DFT results

* ReMoS4, two-dimensional crystal, +1.6% in-plane uniaxial strain perpendicular to the shortest lattice vector: GGA-PBEsol density of states within about 0.2 eV of the Fermi level 0.488 states/eV per atom, energy relative to the unstrained cell 1.799 meV/atom, uniaxial stress, positive in tension 1.400 N/m
* MgHgZn4S6 [R3m]: GGA-PBEsol formation energy -0.76 eV per atom
* Cd2HgZn3Te6 [P3m1], P3m1 order with 10% unlike pairs: MACE-MPA-0 (machine-learned potential) volume 33.2 Å³ per atom
* Hf3TiN2 [#38], +2.4% uniaxial deformation along [001], cell otherwise fixed: GGA-PBEsol calculated band gap 0.00 eV
* KTaO3 [#221], biaxial ε_∥ = +1.6%, (001) plane: GGA-PBE volume 13.2 Å³ per atom [observed: unstrained KTaO3 (Pm-3m): volume 12.69 Å³/atom (298 K, diffraction)]
* 1T-TiTe2: LDA density of states within about 0.2 eV of the Fermi level 0.470 states/eV per atom, mean Fermi velocity 4.631 10⁵ m/s, Drude plasma energy (mean over directions) 3.308 eV, Drude plasma energy (in the basal plane) 3.668 eV, resistivity times mean free path, ρλ (mean over directions) 21.99 10⁻¹⁶ Ω m², resistivity times mean free path, ρλ (in the basal plane) 17.95 10⁻¹⁶ Ω m²
* Cd3HgSe2Te2 [Pmm2], -3% biaxial strain in the (001) plane: PBE+D3 volume 31.8 Å³ per atom
* TlF [#221]: GGA-PBEsol volume 18.3 Å³ per atom [observed: TlF (Pma2): volume 21.63 Å³/atom (diffraction)]